First-principles data

Within hybrid DFT (HSE06), orthorhombic Ni3S2 [Cmcm] is found to have a theoretical band gap of 0.00 eV. Experiment gives Ni3S2 (R32) a band gap of 0 eV (a metal, no gap).